Simulation summary

| crystal | space group | theory | result | expt. |
|---|---|---|---|---|
| MgBe4TeSe4 | Cc, no. 9 | DFT-HSE06 | calculated minimum direct energy gap 4.19 eV; calculated E_g (with SOC) 3.75 eV | - |
| Ga3BO6 | Pnma, no. 62 | r²SCANh | calculated minimum direct energy gap 4.88 eV; calculated E_g (with SOC) 4.78 eV; density 5.77 g/cc; decomposition energy (negative if stable) 23 meV/atom | - |
| Sc4TeS5 | C2 | r²SCANh | calculated minimum direct energy gap 2.12 eV; density 3.44 g/cc; decomposition energy (negative if stable) 80 meV/atom | - |
| Be7Al2P2S4Cl6 | C222, no. 21 | DFT-HSE06 | calculated minimum direct energy gap 4.01 eV | - |
| H4TeO5 | C2/c, no. 15 | DFT-HSE06 | calculated minimum direct energy gap 4.51 eV; density 3.62 g/cc | - |
| PbF3 | P42/mcm | HSE06+D3 | calculated minimum direct energy gap 3.48 eV; calculated E_g (with SOC) 3.40 eV; density 6.92 g/cc; decomposition energy (negative if stable) -29 meV/atom | - |
| Ag2HgGeTe4 | I-4, no. 82 | DFT-HSE06 | calculated minimum direct energy gap 0.55 eV; calculated E_g (with SOC) 0.28 eV | - |
| CsScS2 | I-42d, no. 122 | DFT-HSE06 | calculated minimum direct energy gap 3.97 eV; calculated E_g (with SOC) 3.95 eV | - |
| delafossite CuScO2 | R-3m | DFT-HSE06 | calculated minimum direct energy gap 3.68 eV; density 4.56 g/cc; decomposition energy (negative if stable) -13 meV/atom | optical gap 3.88 eV (3-layer polytype, powder, UV-vis absorption spectra) |
| δ-aluminium oxide hydroxide | Pmn2_1, no. 31 | DFT-HSE06 | calculated minimum direct energy gap 7.90 eV | - |
| Cu2Zn2Ge3I12 | P-1, no. 2 | DFT-HSE06 | calculated minimum direct energy gap 2.65 eV; calculated E_g (with SOC) 2.39 eV | - |
| CuVMoS4 | P2_1/c, no. 14 | DFT-HSE06 | calculated minimum direct energy gap 1.23 eV | - |
| SiB3O6 | Pa-3, no. 205 | DFT-r2SCAN | calculated minimum direct energy gap 6.14 eV | - |
| SrMgGe | Pnma, no. 62 | DFT-HSE06 | calculated minimum direct energy gap 0.41 eV; calculated E_g (with SOC) 0.35 eV | - |
| In3TiSe3S2 | P3 | DFT-HSE06 | calculated minimum direct energy gap 0.51 eV; calculated E_g (with SOC) 0.47 eV | - |
| GeCl2 (germanous chloride) | P-3m1, no. 164 | r²SCAN+rVV10 | calculated minimum direct energy gap 2.92 eV | - |
| ZnGeO3 | Pnma | r²SCANh | calculated minimum direct energy gap 3.86 eV; calculated E_g (with SOC) 3.86 eV; density 6.74 g/cc; decomposition energy (negative if stable) 101 meV/atom | - |
| CsRbTa4O10F2 | I-4m2 | DFT-HSE06 | calculated minimum direct energy gap 5.45 eV | - |
| Cs8Ga27As19 | R3, no. 146 | r²SCAN+rVV10 | calculated minimum direct energy gap 0.66 eV | - |
| Sr2AlO2N | Pnma, no. 62 | DFT-HSE06 | calculated minimum direct energy gap 3.75 eV; calculated E_g (with SOC) 3.75 eV; density 4.53 g/cc; decomposition energy (negative if stable) 121 meV/atom | - |
| BiMn7O12 | C2/m, no. 12 | DFT-HSE06 | calculated minimum direct energy gap 1.60 eV; density 6.28 g/cc; decomposition energy (negative if stable) 54 meV/atom | - |
| Hf3ZrS8 | R-3m, no. 166 | DFT-HSE06 | calculated minimum direct energy gap 1.28 eV; calculated E_g (with SOC) 1.20 eV | - |
| tetragonal lanthanum oxide fluoride | - | DFT-HSE06 | calculated minimum direct energy gap 6.45 eV | - |
| InGaSb2 | Pna2_1, no. 33 | DFT-HSE06 | calculated minimum direct energy gap 0.49 eV; calculated E_g (with SOC) 0.23 eV; density 5.59 g/cc; decomposition energy (negative if stable) 16 meV/atom | Ga0.5In0.5Sb (alloy, F-43m): band gap 0.34 eV, band gap 0.43 eV |
| Gd16Ga8O35 | P1, no. 1 | DFT-HSE06 | calculated minimum direct energy gap 3.44 eV; calculated E_g (with SOC) 3.33 eV | - |
| AgMg4GaS6 | P3, no. 143 | DFT-HSE06 | calculated minimum direct energy gap 3.59 eV; calculated E_g (with SOC) 3.30 eV | - |
| Y2Zr5O13 | P1, no. 1 | DFT-HSE06 | calculated minimum direct energy gap 5.62 eV; calculated E_g (with SOC) 5.54 eV | - |
| Cu3VO4 (copper(I) orthovanadate) | C2/c, no. 15 | r²SCAN+U | calculated minimum direct energy gap 0.63 eV | Cu3VO4 (I-42m): optical gap 1.17 eV (roughly, at an unstated temperature, by diffuse reflectance, on a powder) |
| TlAg3CdTiO6 | P-6c2, no. 188 | DFT-HSE06 | calculated minimum direct energy gap 2.01 eV; calculated E_g (with SOC) 1.96 eV; density 7.36 g/cc; decomposition energy (negative if stable) 38 meV/atom | - |
| BeZnSi2P4 | I-4 | DFT-HSE06 | calculated minimum direct energy gap 1.95 eV | - |
| Mg2Sn3O8 | P4332 | DFT-HSE06 | calculated minimum direct energy gap 4.30 eV; density 5.37 g/cc; decomposition energy (negative if stable) 46 meV/atom | - |
| CdIn2SnAs4 | I-42m, no. 121 | HSE06+D3 | calculated minimum direct energy gap 0.51 eV; calculated E_g (with SOC) 0.41 eV; density 5.80 g/cc; decomposition energy (negative if stable) 2 meV/atom | - |